Simulation summary

[HSE06+D3] Cl (Pbca), at 2 GPa: calculated min. direct gap = 3.777 eV, hole effective mass (harmonic mean over directions) = 2.644 m_e
[HSE06+D3] CS2 (Cmce), at 2 GPa: calculated min. direct gap = 3.616 eV, enthalpy with the P42/mnm phase taken as zero = -18.89 meV atom⁻¹
[HSE06] Pb2CdZnO2S2 (P3m1, No. 156): calculated min. direct gap = 2.883 eV
[LDA] β-InSe, under uniaxial strain of +2% in the [0001] direction, other dimensions fixed: calculated min. direct gap = 0.319 eV [lab value: unstrained InSe (P63/mmc): band gap 1.28 eV]
[HSE06] Ba2GaO3Br (P4/nmm, No. 129), under an applied pressure of 3 GPa: calculated min. direct gap = 3.666 eV, hole effective mass (harmonic mean over directions) = 2.023 m_e
[sX-LDA] Ge5H10N2Te2 (C2/c, No. 15), under an applied pressure of 6 GPa: calculated min. direct gap = 2.256 eV
[GW (G₀W₀@r²SCAN)] RbYIn2Br6 (R3), on the lattice of RbYIn2Cl6: calculated min. direct gap = 4.907 eV
[GFN1-xTB (tight binding)] WSSe (P3m1, No. 156), +1.5% isotropic strain within the (0001) plane (remark: doubtful: it relaxed to a cell whose proportions differ from the given one's by over 8%): calculated min. direct gap = 0.789 eV [lab value: WSSe (alloy, P63/mmc): optical gap 1.77 eV (1 layer, micro-photoluminescence peak)]
[MN15] Ag3BiGa2Se6 (I-4): calculated min. direct gap = 2.939 eV
[LDA] YAuO2 (P63/mmc): calculated min. direct gap = 2.566 eV
[r2SCAN] Ga4P3As (R3m, No. 160): calculated min. direct gap = 1.670 eV
[PBEsol] Al6Si5 (R-3c, No. 167): calculated min. direct gap = 0.889 eV
[PBEsol] CaBPO5 (P3121): calculated min. direct gap = 5.290 eV
[mBEEF] AgPbOBr (P4/nmm, No. 129): calculated min. direct gap = 0.688 eV
[rev-vdW-DF2] Sn2BiNbO6 (R3, No. 146), under uniaxial strain of +4.5% in the [11-20] direction, other dimensions fixed: calculated min. direct gap = 2.534 eV
[HSE06] Ca4MgTe5 (R-3m, No. 166), under an applied pressure of 3 GPa: calculated min. direct gap = 3.108 eV